| compound | symmetry | theory | remark | result | experiment |
|---|---|---|---|---|---|
| Tl3InCl4 (thallium indium chloride) | Pmmn | r2SCAN+rVV10 | without LO-TO splitting | highest optical phonon frequency at Γ 201 1/cm | - |
| Li2RhF | R-3m | phonons alone in PBEsol, at 300 K | - | electron mean free path at 300 K 9.9 nm | - |
| NaSnP (sodium tin phosphide) | P63mc | r2SCAN+rVV10 | - | heat of formation -0.4 eV/atom | - |
| YSiH | Cmcm | phonons alone in r2SCAN, at 300 K | - | electron mean free path at 300 K 18.2 nm | - |
| CsRb2BiO4 (cesium rubidium bismuth oxide) | Pmn21 | r2SCAN+rVV10 | - | cell volume per atom 23 A^3/atom | - |
| Li2SnGe2 (lithium tin germanide) | P4/mbm | DFT (r2SCAN) | - | density ρ 5.05 g/cm3; energy relative to competing phases 97 meV/atom; atomisation energy per atom 2.99 eV/atom; density of states at the Fermi level 0.24 per eV per atom | - |
| Cd6In5 | P4/mmm | anisotropic Eliashberg theory in PBEsol | - | anisotropic Eliashberg Tc 2.1 K | - |
| LiH (lithium hydride) | Fm-3m | DFT (r2SCAN) | - | cell volume per atom 8 A^3/atom | volume 8.45 Å³/atom (diffraction) |